tetragonal O4 Si1 W1 (I-4m2); DFT (r2SCAN); cell volume per atom: 10.7 A^3/atom
HgS (Pmmn); DFT (r2SCAN); cell volume per atom: 28.5 A^3/atom [expt.: HgS (F-43m): volume = 25.05 Å³/atom (diffraction)]
trigonal Ba2 H2 Se1 (P-3m1); hybrid DFT (HSE06); cell volume per atom: 27.3 A^3/atom
tetragonal Sc5IrZn4 intermetallic (P4/mmm); DFT (PBEsol); cell volume per atom: 17.6 A^3/atom
Ba4As2Se (Fd-3m); DFT (r2SCAN); cell volume per atom: 45.9 A^3/atom
monoclinic As1 Ga4 In1 P4 (Cm); PET-MAD-S 1.6 (machine-learned potential); cell volume per atom: 21.7 A^3/atom
orthorhombic AgCu2In4 intermetallic (Fmm2); DFT (r2SCAN); cell volume per atom: 19.8 A^3/atom
Nb3C2 (P4/mbm); DFT (r2SCAN); cell volume per atom: 12.1 A^3/atom